First-principles data

Ca2Cu2Br in P63/mmc by r2SCAN+rVV10 → volume 23.5 Å³/atom
RbIn8 in I4/mmm by r2SCAN+rVV10 → volume 28.5 Å³/atom
Rb2Te9 in C2 by r2SCAN+rVV10 → volume 37.5 Å³/atom
CaN2 in C2/c by r2SCAN+rVV10 → volume 12.7 Å³/atom
CaMg4SiSb2 in R-3m by r2SCAN → volume 25.7 Å³/atom
K4HfTe3Cl2 in P21/m by r2SCAN+rVV10 → volume 32.7 Å³/atom
CaFe2Si2 in I4/mmm by r2SCAN → volume 15.6 Å³/atom
CsInSBr2 in Pnma by r2SCAN+rVV10 → volume 33.5 Å³/atom
MoBeB in P-6m2 by r2SCAN → volume 9.3 Å³/atom
LiCu3O2 in Ibam by HSE06 → volume 11.2 Å³/atom
potassium zirconate in Cmc21 by r2SCAN → volume 17.9 Å³/atom [experimental value: K2ZrO3 (Pnma): volume = 18.20 Å³/atom (diffraction)]
Ho2Ni2BeB6 in Cmmm by r2SCAN → volume 10.2 Å³/atom
ordered Rb0.5Na0.5GeI3 in P21 by r2SCAN → volume 38.1 Å³/atom
ZnBe2Cl6 in Ccce by r2SCAN+rVV10 → volume 20.7 Å³/atom
SrZn2 in P63/mmc by r2SCAN → volume 22.2 Å³/atom [experimental value: SrZn2 (Imma): volume = 24.28 Å³/atom (diffraction)]
lithium strontium germanate in I-42m by HSE06 → volume 11.7 Å³/atom